In experiments on BaS (Fm-3m) at ambient pressure, the volume is 32.58 Å³/atom (diffraction).
Q: What does GGA-PBEsol give for rock-salt BaS (at 3 GPa)?
A: The cell volume per atom is 30.1 Å³/atom.